Simulation summary

[r²SCAN+rVV10] AgMg2GaS4 [I-42m], (110) surface (remark: from the mean of two faces 0.3 eV apart): semilocal electron affinity = 3.74 eV, semilocal ionisation energy = 6.37 eV
[r²SCAN+rVV10] (211)-oriented Laves phase CsBi2 surface [Fd-3m]: surface energy = 0.38 J/m2
[HSE06] A-type holmium sesquioxide (remark: 4f levels left out): computed least direct gap = 5.94 eV; vs observed: Ho2O3 (Ia-3): band gap 5.3 eV
[r²SCAN+rVV10] LaNi4Bi12 [Im-3], (110) surface, no spin: surface energy = 0.61 J/m2
[r²SCAN+rVV10] BiO2 (dibismuth tetroxide) [C2/c], (110) surface plane, atoms: as cut, against: InP: semilocal ionisation energy = 5.78 eV, semilocal electron affinity = 4.42 eV
[PBEsol] LaNiO3 [R-3c]: volume = 10.9 Å³/atom; vs observed: volume 11.25 Å³/atom (diffraction)
[evGW0] Bi2Te3 (dibismuth tritelluride) [C2/m]: computed band gap = 0.55 eV; vs observed: Bi2Te3 (R-3m): band gap 0.15 eV (300 K)
[r²SCAN+U+rVV10] Cu5Cr2O10 [P-1]: formation energy = -1.14 eV/atom